Simulation summary

1. Sr2ScLaIr [P4/mmm]: WC density of states within about 0.2 eV of the Fermi energy 1.425 states/eV per atom
2. Ag2AuCo [R3m], cell parameters taken from PtAuAg2: HSEsol density of states within about 0.2 eV of the Fermi energy 0.275 states/eV per atom, electron spin polarization in an energy window around EF -16.38 %, maximum atom-resolved spin moment 1.988 Bohr magnetons
3. rock-salt zirconium mononitride: r²SCAN density of states within about 0.2 eV of the Fermi energy 0.323 states/eV per atom, average Fermi velocity 10.47 10⁵ m/s, isotropically averaged Drude plasma energy 8.874 eV, direction-averaged resistivity scaling figure of merit (ρ0λ) 6.745 10⁻¹⁶ Ω m²; vs measured: ZrN (Fm-3m): plasma energy 7.35 eV (film, 295 K, Drude-Lorentz fit to published optical spectra)
4. L11 PtCu [R-3m], +4.5% biaxial strain in the (11-20) plane, other dimensions held: MS1 density of states within about 0.2 eV of the Fermi energy 0.462 states/eV per atom, average Fermi velocity 7.114 10⁵ m/s, strain energy per atom 72.08 meV/atom, mean biaxial stress (tension positive) 18.70 GPa
5. AgPdO2 [Pmmm], +1% isotropic strain within the (001) plane: LAK density of states within about 0.2 eV of the Fermi energy 0.404 states/eV per atom, average Fermi velocity 3.303 10⁵ m/s, strain energy per atom 1.124 meV/atom, mean biaxial stress (tension positive) 1.538 GPa
6. LaBa3C4 [I4/mmm]: HSE12s+SOC (remark: doubtful: a missing or small moment may come from starting with too little spin, or none) density of states within about 0.2 eV of the Fermi energy 0.696 states/eV per atom
7. MoPtAl2 [P4/mmm], -2% biaxial strain in the (001) plane: rev-vdW-DF2 density of states within about 0.2 eV of the Fermi energy 0.750 states/eV per atom, average Fermi velocity 3.022 10⁵ m/s, strain energy per atom 4.386 meV/atom, mean biaxial stress (tension positive) -2.246 GPa
8. RuGe2 [C2/m], external pressure of 15 GPa: r²SCAN+SOC (remark: doubtful: the average over energy may be far from the value at the Fermi level itself, and can even change the other way) density of states within about 0.2 eV of the Fermi energy 0.155 states/eV per atom
9. AgBa2 [R-3m]: LAK density of states within about 0.2 eV of the Fermi energy 1.091 states/eV per atom, average Fermi velocity 3.406 10⁵ m/s
10. SnGe4C [I-4m2]: HSE06 density of states within about 0.2 eV of the Fermi energy 0.082 states/eV per atom
11. RhFrF6 [R-3]: BEEF-vdW density of states within about 0.2 eV of the Fermi energy 0.961 states/eV per atom, electron spin polarization in an energy window around EF -100 %, maximum atom-resolved spin moment 1.179 Bohr magnetons
12. delafossite PdCoO2 [R-3m]: HISS density of states within about 0.2 eV of the Fermi energy 0.068 states/eV per atom